DFT results

BaSr4Ti5O15 (P4/mmm) by HSE06 hybrid DFT => electronic permittivity 5.15, refractive index 2.27, birefringence 0.000, reflectance below the gap 0.151, electronic polarisability 41.9 Å³ per formula unit
Rb2AgI3 (Pnma) by HSE06 hybrid DFT => electronic permittivity 3.29, refractive index 1.81, birefringence 0.033, reflectance below the gap 0.084, electronic polarisability 25.3 Å³ per formula unit
Tb2Co(SO4)2(TeO3)2 (P-1) by r2SCAN+U and HSE06 => electronic permittivity 3.18, ionic permittivity 5.24, refractive index 1.78, birefringence 0.101, reflectance below the gap 0.079, electronic polarisability 28.9 Å³ per formula unit
La3Y5O12 (P1) by r2SCAN meta-GGA => electronic permittivity 3.87, ionic permittivity 10.9, refractive index 1.97, birefringence 0.004, reflectance below the gap 0.106, electronic polarisability 37.8 Å³ per formula unit
SmMn(SeO3)2Cl (P-1) by HSE06 hybrid DFT => electronic permittivity 3.29, refractive index 1.81, birefringence 0.030, reflectance below the gap 0.084, electronic polarisability 18.0 Å³ per formula unit
PdCrO4 (Cmmm) by HSE06 hybrid DFT => electronic permittivity 9.95, refractive index 3.15, birefringence 0.254, reflectance below the gap 0.269, electronic polarisability 10.7 Å³ per formula unit
zircon-type ScPO4 (I4_1/amd) by HSE06 hybrid DFT => electronic permittivity 3.34, refractive index 1.83, birefringence 0.117, reflectance below the gap 0.086, electronic polarisability 6.58 Å³ per formula unit
K3SbO3 (P2_13) by HSE06 hybrid DFT => electronic permittivity 2.77, refractive index 1.66, birefringence 0.000, reflectance below the gap 0.062, electronic polarisability 12.9 Å³ per formula unit
KLi4NbO5 (P-1) by r2SCAN meta-GGA => electronic permittivity 3.23, ionic permittivity 8.28, refractive index 1.80, birefringence 0.073, reflectance below the gap 0.081, electronic polarisability 12.1 Å³ per formula unit
CaSn2Te3 (Immm) by r2SCAN and r2SCAN+rVV10 => electronic permittivity 21.2, refractive index 4.60, birefringence 1.346, reflectance below the gap 0.413, electronic polarisability 40.0 Å³ per formula unit, highest polar longitudinal frequency 189 cm-1
La2MoTe3O12 (Pnma) by HSE06 hybrid DFT => electronic permittivity 3.67, refractive index 1.92, birefringence 0.047, reflectance below the gap 0.099, electronic polarisability 33.1 Å³ per formula unit
Pb3TiO6 (Cmc2_1) by r2SCAN meta-GGA (remark: has imaginary modes) => electronic permittivity 5.80, refractive index 2.41, birefringence 0.009, reflectance below the gap 0.171, electronic polarisability 22.7 Å³ per formula unit, highest polar longitudinal frequency 827 cm-1
NH3 (P2_13) by HSE06 hybrid DFT => electronic permittivity 2.23, refractive index 1.49, birefringence 0.000, reflectance below the gap 0.039, electronic polarisability 2.03 Å³ per formula unit [experiment: NH3 (P213): refractive index = 1.438 (film, at 670 nm, 95 K, two-angle laser interferometry)]
Ba4Fe2S4I5 (I4/m) by HSE06 hybrid DFT => electronic permittivity 4.88, refractive index 2.21, birefringence 0.271, reflectance below the gap 0.142, electronic polarisability 65.5 Å³ per formula unit
CsFe(SO4)2 (P-3) by r2SCAN+U and HSE06 => electronic permittivity 2.73, ionic permittivity 4.98, refractive index 1.65, birefringence 0.053, reflectance below the gap 0.060, electronic polarisability 16.1 Å³ per formula unit
Li8CoO6 (P6_3cm) by HSE06 hybrid DFT => electronic permittivity 3.26, refractive index 1.81, birefringence 0.000, reflectance below the gap 0.083, electronic polarisability 14.3 Å³ per formula unit
Rb3NbS4 (Pnma) by HSE06 hybrid DFT => electronic permittivity 3.51, refractive index 1.87, birefringence 0.029, reflectance below the gap 0.092, electronic polarisability 27.4 Å³ per formula unit
Zn2Si2AsP3 (C2) by r2SCAN meta-GGA => electronic permittivity 9.84, ionic permittivity 1.72, refractive index 3.14, birefringence 0.025, reflectance below the gap 0.267, electronic polarisability 27.8 Å³ per formula unit
SrMn2P2 (I4/mmm) by HSE06 hybrid DFT => electronic permittivity 10.0, refractive index 3.16, birefringence 0.122, reflectance below the gap 0.270, electronic polarisability 17.7 Å³ per formula unit
FeInIrO6 (P-31c) by HSE06 hybrid DFT => electronic permittivity 9.88, refractive index 3.14, birefringence 0.014, reflectance below the gap 0.268, electronic polarisability 18.0 Å³ per formula unit
ZnInON (Pca2_1) by r2SCAN meta-GGA => electronic permittivity 6.76, ionic permittivity 5.55, refractive index 2.60, birefringence 0.177, reflectance below the gap 0.198, electronic polarisability 8.59 Å³ per formula unit
natrochalcite-type NaCo2Mo2O10H3 by HSE06 hybrid DFT => electronic permittivity 3.38, refractive index 1.84, birefringence 0.108, reflectance below the gap 0.087, electronic polarisability 21.4 Å³ per formula unit
SrLaAsS (R3m) by r2SCAN and r2SCAN+rVV10 => electronic permittivity 7.63, ionic permittivity 11.6, refractive index 2.76, birefringence 0.239, reflectance below the gap 0.219, electronic polarisability 18.9 Å³ per formula unit
beta-Er2Si2O7 by r2SCAN meta-GGA => electronic permittivity 3.05, ionic permittivity 5.40, refractive index 1.75, birefringence 0.060, reflectance below the gap 0.074, electronic polarisability 13.6 Å³ per formula unit